First-principles data

Within HSE06+D3(BJ), C18H8N4S2 (space group #12) (remark: doubtful: it includes the strain energy of another functional's geometry) is found to have an enthalpy of formation of 0.1 eV per atom.
Within r²SCAN+rVV10, CaPdPO6 (space group #149) (in the BaPdPO6 lattice) (remark: doubtful: the average over energy may be far from the value at the Fermi level itself, and can even change the other way) is found to have a density of states N(E) averaged over approximately E_F ± 0.2 eV of 0.608 states/eV per atom.
Within LDA, AgNa2VSe4 (space group #121) (in the KNa2VSe4 lattice) is found to have a harmonic average of the effective mass of holes over crystal directions of 0.606 m₀.
Ni5GaSe2 (space group #139) (-2% (001) biaxial strain) was studied in HSE06, where its density of states N(E) averaged over approximately E_F ± 0.2 eV equals 0.257 states/eV per atom.
scheelite-type ScVO4 (space group I41/a) (-2.4% uniaxial strain along [110], other dimensions held) was studied in HSE06, where its calculated smallest valence-to-conduction band gap at the same k-point equals 4.010 eV, its energy relative to the unstrained structure equals 5.738 meV/atom and its uniaxial tensile stress (negative in compression) equals -6.937 GPa. As measured, unstrained ScVO4 (I41/amd) has an optical gap of 3.49 eV (77 K, lowest band of the luminescence excitation spectrum).
Within r²SCAN+rVV10, SnSb2Te4 (space group #166) (at a pressure of 1.5 GPa) is found to have a volume strain ε_V of -3.848 %.
Ta4C3P (space group #166) was studied in PBEsol, where its average volume per atom equals 12 Å3/atom.
PtNi2Al3 (space group P4/mmm) was studied in PET-OMat-S (machine-learned potential), where its average volume per atom equals 13 Å3/atom.
C4H8N10O8 (space group #2) was studied in DD-RSH-CAM, where its calculated band-gap energy equals 5.5 eV.
Within OFR2, YCo2Si2 (space group #139) is found to have an average volume per atom of 14 Å3/atom.
Within r2SCAN, CaMnO2 (space group P4/mmm) (spins up-up-down-down) is found to have a density of states N(E) averaged over approximately E_F ± 0.4 eV of 0.178 states/eV per atom, a largest local spin magnetic moment μ_spin of 3.440 μ_B and an energy relative to the ferromagnetically initialized state of 1.033 meV per Mn atom.
Ca2Al2O5 (space group Ima2) (at 2 GPa) was studied in SevenNet-0 (machine-learned potential), where its average volume per atom equals 11 Å3/atom.